Simulation summary

Calculations on Ti2Mo2C3 (space group C2/m) with DFT (r2SCAN) yield a calculated density of 6.78 g/cm³, a decomposition energy (negative if stable) of 35 meV atom⁻¹, a cohesive energy Ec of 6.83 eV/atom and a D(EF) of 0.35 per eV per atom.
Experimentally, ZrO2 (phase not stated) has a formation enthalpy of -1080 kJ/mol (298 K). With DFT (r2SCAN), we obtain for rutile-type zirconia a formation energy of -3.7 eV/atom.
With PBEsol against the same mixture, we obtain for Dy2ScGe2 (space group P4/mbm) (compare: mixture) a PBEsol energy relative to the mixture of competing phases of 3 meV atom⁻¹.
With DFT (r2SCAN), we obtain for Sr2WO4S (space group P2_1/c) a calculated density of 4.90 g/cm³, a decomposition energy (negative if stable) of 102 meV atom⁻¹ and a cohesive energy Ec of 5.92 eV/atom.
Calculations on TmFe4Al8 (space group I4/mmm) with DFT (r2SCAN) yield a formation energy of -0.4 eV/atom.
With DFT (r2SCAN), we obtain for Mn2TiTe4 (space group Cmmm) an atomic volume of 27 Å³ per atom.
With DFT (r2SCAN), we obtain for MnTiN2 (space group P3m1) an atomic volume of 11 Å³ per atom.
With DFT (r2SCAN), we obtain for Ni2GaAs (space group Pmn2_1) a G of 63 GPa and an elastic modulus of 166 GPa.
With DFT (r2SCAN), we obtain for ScGaSiO5 (space group Cc) a formation energy of -3.0 eV/atom.
With DFT (PBEsol), we obtain for VPd5 (space group Cmmm) an incompressibility of 210 GPa.
Calculations on Ba2AgTaO5 (space group R3) with DFT (r2SCAN) yield a formation energy of -2.7 eV/atom.
Measurements on Sb2Te3 (R-3m) find a bulk modulus of 36.1 GPa (alpha, rhombohedral, powder, equation of state from earlier experiments). Calculations on Sb2Te3 (space group R-3m) with DFT (PBEsol) yield an incompressibility of 37 GPa.
Calculations on Gd2Ni2O5 (space group P2_1/m) with r²SCAN+U yield a saturation magnetization of 0.00 T and an energy change from FM to the most stable non-FM ordering of -8 meV per magnetic atom.
With DFT (r2SCAN), we obtain for RaTi2Sb2 (space group I4/mmm) a formation energy of -0.7 eV/atom.
With DFT (r2SCAN), we obtain for Ge2IrO6 (space group P2_1/c) an atomic volume of 10 Å³ per atom.
With hybrid DFT (HSE06), we obtain for Mg5NiPdO8 (space group Immm) a net magnetic moment μ of 0.0 μB/atom.
With DFT (r2SCAN), we obtain for Fe6CoRh2 (space group I4/mmm) a net magnetic moment μ of 2.4 μB/atom.
With DFT (r2SCAN), we obtain for SrCoRh (space group P4/nmm) a net magnetic moment μ of 0.0 μB/atom.
Calculations on iron(II) titanate (space group Cc) with r²SCAN+U yield a net magnetic moment μ of 0.0 μB/atom.
Calculations on Ca122 (space group I4/mmm) (double counting: fixed, bands: r2scan, kelvin: 600) with r²SCAN+DMFT at 600 K with a fixed double counting yield a magnetic-ion share of the DMFT DOS at the gap edge where that share is smaller (0 if gapless or if a wide band sets the gap) of 0.00 %.
Calculations on GaZrO4 (space group P1) with DFT (r2SCAN) yield a calculated density of 5.18 g/cm³, a decomposition energy (negative if stable) of 93 meV atom⁻¹ and a cohesive energy Ec of 5.97 eV/atom.
With DFT (r2SCAN), we obtain for lanthanum aluminate (space group P-1) a net magnetic moment μ of 0.0 μB/atom.
Calculations on the (122) surface of TaMn6Pd (space group Amm2) with DFT (r2SCAN) yield a γ_surf of 1.7 J/m^2.
Calculations on the (101) surface of AgBiF4 (space group I41/amd) with DFT (r2SCAN) yield a γ_surf of 0.4 J/m^2.
With DFT (r2SCAN), we obtain for KNa2NiO2 (space group I4/mmm) a transport spin polarization for the optimal current direction of 0.00 %, a maximal altermagnetic spin-splitting energy of 0.00 eV and an average altermagnetic spin splitting of 0.000 eV.
Calculations on CoScVS4 (space group P4122) with r²SCAN+rVV10 yield a calculated E_gap of 0.0 eV.
With hybrid DFT (HSE06), we obtain for AlRuO4 (space group I4_1md) a calculated Eg (direct) of 1.48 eV, a calculated density of 5.48 g/cm³ and a decomposition energy (negative if stable) of 41 meV atom⁻¹.
With hybrid DFT (HSE06), we obtain for ZrNbF6 (space group Fm-3m) a calculated E_gap of 1.9 eV.
With r²SCAN+U, we obtain for RbFe3O5 (space group Fm-3) a noncollinear (NCL) energy gain ΔE vs. the lowest collinear (CL) state of 7.8 meV per magnetic atom, a non-collinear energy gain ΔE at fixed cell and atomic positions of 9.5 meV per magnetic atom, a noncoplanar stabilization energy relative to the most stable coplanar or collinear spin configuration of 2.3 meV per magnetic atom, an energy gain ΔE of the lowest spin order identified, collinear or noncollinear, vs. the candidate's own order of 7.9 meV per magnetic atom, an angle between the nearest non-collinear spins of 146 ° and a net magnetic moment per magnetic atom with unconstrained spin directions of 0.00 Bohr magnetons.
With DFT (r2SCAN), we obtain for LaCuZrN2 (space group P4/nmm) a calculated density of 7.00 g/cm³, a decomposition energy (negative if stable) of 103 meV atom⁻¹, a cohesive energy Ec of 5.92 eV/atom and a D(EF) of 0.25 per eV per atom.
With r²SCAN+U, we obtain for NiCr3O6 (space group P2_1) a net magnetic moment μ of 0.6 μB/atom.
Calculations on Fe9(OH)27·5H2O (space group P1) with r²SCAN+U+rVV10, by a search for non-collinear orders yield a net magnetic moment (non-collinear calculation) of 1.15 μB per formula unit.